Calculated properties

HSE06 gives Se1 Si2 [Cmce] a computed minimum direct band gap of 0.68 eV.
HSE06 predicts that S4 Se1 Te2 Y4 [C2/m] has a computed minimum direct band gap of 2.39 eV and a computed electronic band gap E_g with SOC included of 2.10 eV.
HSE06 predicts that Ge1 Se3 Tl2 [P-1] has a computed minimum direct band gap of 1.78 eV. When it is measured, the band gap is 1.7 eV (triclinic).
r2SCANh gives Sr3CdO4 [Pm-3m] a computed minimum direct band gap of 2.01 eV, a calculated density of 5.69 g/cm³ and a ΔE vs. competing phases of 41 meV/atom.
r2SCAN predicts that LiTiSi2O6 pyroxene has a computed minimum direct band gap of 0.50 eV.
r2SCAN gives Ag1 Al2 Cu1 Se4 [I-42m] a computed minimum direct band gap of 1.09 eV.
r2SCAN+U predicts that Na3Cu2FeO6 [C2/m] has a computed minimum direct band gap of 0.97 eV.
HSE06 predicts that corundum-type vanadium trioxide [R-3c] has a computed minimum direct band gap of 1.83 eV. Experiment gives V2O3 (monoclinic, antiferromagnetic insulator, C2/c) a band gap of 0.75 eV (single crystal, optical conductivity).
HSE06 predicts that Cd1 Cu2 Ge1 S2 Se2 [C2] has a computed minimum direct band gap of 1.20 eV and a computed electronic band gap E_g with SOC included of 1.18 eV.
HSE06 predicts that thallium tetrafluoroaluminate (TlAlF4) [C2/c] has a computed minimum direct band gap of 5.60 eV.
r2SCAN+rVV10 gives orthorhombic-I zirconium oxide [Pbca] a computed minimum direct band gap of 4.42 eV. Experiment gives ZrO2 (monoclinic, P21/c) a smallest direct gap of 5.3 eV (electron energy loss spectroscopy).
HSE06 gives Mg1 S1 Se1 Zn1 [P3m1] a computed minimum direct band gap of 3.05 eV, a calculated density of 3.62 g/cm³ and a ΔE vs. competing phases of 19 meV/atom.